Calculated properties

Formula; Space group; Case; Functional; Remark; Result; lab value
NiCu8Sb3; #119; uniaxial strain ∥ [001]: +0.5%; DFT (PBEsol); -; V/N 14.0 Å^3/atom; -
WRu3N4; #164; -; PET-MAD-S 1.6 (machine-learned potential); -; "Hill-averaged shear modulus G_H 63.85 GPa; E_Hill 173.8 GPa; elastic constant C11 327.9 GPa; elastic constant C12 233.6 GPa; elastic constant C13 87.16 GPa; elastic constant C33 409.3 GPa"; -
Ga2AsBi; #115; -; r2SCAN meta-GGA; -; "unit cell dimension a 5.265 Å; lattice parameter c 3.274 Å; ρ 7.747 g/cm3; average nearest-neighbor distance ⟨d_NN⟩ 2.725 Å; shortest Bi nearest-neighbour distance 2.882 Å; largest Bi–ligand distance in the first coordination shell 3.368 Å"; -
wurtzite SiGe; -; (0001)-plane biaxial strain: -1.6%; HSE06@PBE; -; theoretical energy band gap 0.91 eV; Si0.5Ge0.5 (alloy, amorphous): optical gap 1.43 eV (film, hydrogenated a-Si,Ge:H, about 50 at.% Ge, magnetron sputtered, Tauc plot)
ScLuO3; P3m1; -; MACE-MPA-0 (machine-learned potential); -; "elastic constant C11 268.1 GPa; elastic constant C12 147.4 GPa; elastic constant C13 107.9 GPa; elastic constant C33 189.8 GPa; elastic constant C44 85.76 GPa"; -
ScAlO3; #12; -; rigid-ion Morse (force field); -; V/N 10.4 Å^3/atom; ScAlO3 (Pnma): volume 9.30 Å³/atom (293 K, diffraction)
YInGa2N4; #160; -; LAK; -; theoretical energy band gap 1.84 eV; -
Sc3TiN4; #221; -; r2SCAN meta-GGA; without LO-TO splitting; maximum zone-center phonon frequency (no LO-TO splitting) 578 1/cm; -